When La4In2O (I4/mmm) is calculated with MACE-MPA-0 (machine-learned potential), the second-order elastic constant C44 is 13.47 GPa, the Poisson's ratio from the Hill-averaged bulk and shear moduli is 0.322, the longitudinal acoustic velocity (polycrystalline average) is 3.510 km s⁻¹, the transverse sound velocity vt of the polycrystalline aggregate is 1.800 km s⁻¹ and the Debye temperature from elastic constants is 194.2 K.

When Zr2V2B3 (#12) (on the lattice of Zr2V2C3) is calculated with N12, the computed band gap Eg is 0.0 eV.

When K2Cu2STe (#38) is calculated with DFT-LDA, the ΔHf is -0.6 eV atom⁻¹.

We ran PBEsol+SOC on MgNi5 (#189) and found that its DOS near EF (about ±0.2 eV) is 1.407 states/eV per atom, its maximum site-projected spin moment is 0.426 μ_B and its magnitude of the largest atomic orbital magnetic moment is 0.038 μ_B.

We ran r2SCAN meta-GGA on V6AlSn (#148) and found that its lattice constant a is 6.876 Å, its c-axis lattice parameter is 8.414 Å, its calculated density is 6.525 g/cm3 and its average nearest-neighbor distance is 2.396 Å.

When C20Cl14N4 (P-1) (at 3 GPa) is calculated with r2SCAN+D3(BJ), the volume is 15 A^3/atom.

When CdCu2O3 (#59) (on the lattice of SrCu2O3) is calculated with MS0, the DOS near EF (about ±0.4 eV) is 0.338 states/eV per atom.

When K2TaBr6 (#225) is calculated with DFT-LDA (remark: doubtful: it includes the strain energy of another functional's geometry), the ΔHf is -1.5 eV atom⁻¹.

We ran PET-MAD-S 1.6 (machine-learned potential) on Mg4S2SeTe (#121) and found that its VRH shear modulus G is 18.77 GPa, its E_VRH is 49.89 GPa, its second-order elastic constant C11 is 63.98 GPa, its second-order elastic constant C12 is 41.48 GPa, its second-order elastic constant C13 is 41.48 GPa and its second-order elastic constant C33 is 61.69 GPa.

We ran B3PW91 on Na4GaBr5 (#12) and found that its computed smallest valence-to-conduction band gap at the same k-point is 4.910 eV.

We ran GW (G0W0 from PBEsol) on C14H8Se2 (P21/c) and found that its computed smallest valence-to-conduction band gap at the same k-point is 3.989 eV.

We ran DFT (PBEsol) on CaPbSn2O6 (#25) (at 6 GPa) and found that its computed smallest valence-to-conduction band gap at the same k-point is 2.882 eV.

We ran Stillinger-Weber (force field) on Hg3ZnS2Se2 (P3m1) and found that its volume is 25 A^3/atom.

We ran N12 on CaIn5O8 (#216) and found that its volume is 14 A^3/atom.

We ran r2SCAN meta-GGA on Na2MnF6 (P-31m) (spins ferromagnetic) and found that its ΔHf is -2.9 eV atom⁻¹.

When In3Al3PSb5 (#25) (on the lattice of In3Ga3PSb5) is calculated with r2SCAN meta-GGA, the optical reflectivity at a wavelength of 589 nm is 65.75 %, the n(589 nm) is 3.534, the Im(ñ) at 589 nm is 4.552 and the Im(ñ) at 193 nm is 2.300.

We ran HSE06 hybrid DFT on LiTaRhTl (#216) and found that its effective mass of electrons is 2.51 m₀.

We ran PET-MAD-S 1.6 (machine-learned potential) on RaBi2O6 (#162) (remark: without LO-TO splitting) and found that its highest phonon wavenumber at q = 0 (without LO–TO splitting) is 554 cm⁻¹.

When Lu3AlO6 (#36) is calculated with HSE06 hybrid DFT, the computed band gap Eg is 5.7 eV.

When Nb4Mn3Fe (#47) (+0.8% biaxial strain in the (010) plane) is calculated with PET-OMat-S (machine-learned potential), the volume is 15 A^3/atom.

We ran DFT (PBEsol) on CuSO4 (#82) and found that its maximum site-projected spin moment is 0.619 μ_B. In experiments on CuSO4 (Pnma), the ordered moment is 1 μB (powder, for Cu, neutron diffraction).

We ran optB86b-vdW on CH3N3O2S (#2) (at 1.5 GPa) and found that its computed band gap Eg is 4.0 eV.

When VMnGaC (#187) is calculated with TASK, the DOS near EF (about ±0.2 eV) is 0.294 states/eV per atom, the spin polarisation in the vicinity of the Fermi level is -44.94 % and the maximum site-projected spin moment is 2.861 μ_B.

When La2CdPtO6 (#148) (+2.4% uniaxial strain along [1-100], other dimensions held) is calculated with HSE06 hybrid DFT, the average nearest-neighbor distance is 2.119 Å, the minimum first-shell coordination distance d_min of La is 2.372 Å and the maximum first-shell La–neighbour separation r_max is 2.636 Å.

When W4Ta3ReSn4 (#38) is calculated with r2SCAN meta-GGA, the ΔHf is 0.1 eV atom⁻¹.

We ran HSE06 hybrid DFT on Ag3Zn6Ga2BO12 (I222) and found that its computed smallest valence-to-conduction band gap at the same k-point is 1.680 eV.

When VWB4 (#51) is calculated with HSE06 hybrid DFT, the ΔHf is -0.4 eV atom⁻¹.

We ran PET-OMAD-S (machine-learned potential) on SrCuGa (P63/mmc) and found that its second-order elastic constant C44 is 21.28 GPa, its Poisson's ratio from the Hill-averaged bulk and shear moduli is 0.339, its longitudinal acoustic velocity (polycrystalline average) is 3.430 km s⁻¹, its transverse sound velocity vt of the polycrystalline aggregate is 1.693 km s⁻¹ and its Debye temperature from elastic constants is 198.2 K.

We ran r2SCAN+SOC on HfZrW2Si4 (Pmmm) and found that its computed band gap Eg is 0.0 eV.

When Pt3Ni5Ge3Si5 (#8) (at 3 GPa) is calculated with HSE06 hybrid DFT, the volume is 13 A^3/atom.

When NbMoCu2Al4 (#5) is calculated with BEEF-vdW, the DOS near EF (about ±0.4 eV) is 0.631 states/eV per atom.

When Ni2PtAl5 (#44) is calculated with r2SCAN meta-GGA, the volume is 13 A^3/atom.